At the PBEsol level, zirconium niobium nitride (ZrNb<sub>3</sub>N<sub>4</sub>) (#221) (remark: doubtful: the cell and its end members may not have kept one structure) shows an energy of mixing from ZrN and NbN in the Fm-3m structure of 13.79 meV/atom.

At the SevenNet-l3i5 (machine-learned potential) level, tungsten germanide (WGe) (#198) (under uniaxial strain of -1.5% in the [111] direction) (remark: without LO-TO splitting) shows a top optical phonon of 240 cm⁻¹.

According to r2SCAN, Ba<sub>3</sub>SrTaNbS<sub>9</sub> (#156) has an energy of formation of -1.81 eV per atom.

According to PBEsol, intermetallic FeIn<sub>2</sub> (#69) (remark: not the ground state) has a net moment of 0.00 μB per atom.

According to PBEsol, Sn<sub>3</sub>SSe<sub>2</sub> (#15) (remark: without LO-TO splitting) has a top optical phonon of 174 cm⁻¹.

According to r2SCAN, scheelite-type SrWO<sub>4</sub> (under uniaxial strain of +1.6% in the [110] direction) has a calculated smallest direct gap of 4.931 eV.

At the MACE-MPA-0 (machine-learned potential) level, SrMgS2O8 (R-3) (+3% biaxial strain in the (0001) plane) shows an energy relative to the unstrained cell of 8.575 meV/atom and a mean in-plane stress, positive in tension of 3.486 GPa.

According to optB88-vdW, Y2In3Al3 (Pmmm) has a volume of 22.3 Å³ per atom.

According to PBEsol on HSE06 bands + SOC, indium gallium nitride (InGa<sub>3</sub>N<sub>4</sub>) (#38) (-1% biaxial strain parallel to (001)) has an electron mobility at 300 K (mean over directions) of 2321 cm²/(V s), an electron mobility at 300 K (in the strained plane, on average) of 2351 cm²/(V s), an electron mobility at 300 K (normal to the strained plane) of 2262 cm²/(V s), a hole mobility at 300 K (mean over directions) of 141.7 cm²/(V s), a hole mobility at 300 K (in the strained plane, on average) of 171.4 cm²/(V s) and a hole mobility at 300 K (normal to the strained plane) of 82.31 cm²/(V s).

At the HSEsol+SOC level, barium zirconium selenide (BaZrSe<sub>3</sub>) (#221) shows a calculated band gap of 0.47 eV.

At the r²SCAN+D3(BJ)-ATM level, AuPO<sub>4</sub> (#15) shows a volume of 13.8 Å³ per atom.

As measured, Bi2Se3 (R-3m) has a volume of 28.38 Å³/atom (diffraction). According to rev-vdW-DF2, bismuth selenide (Bi<sub>2</sub>Se<sub>3</sub>) (#164) has a volume of 30.6 Å³ per atom.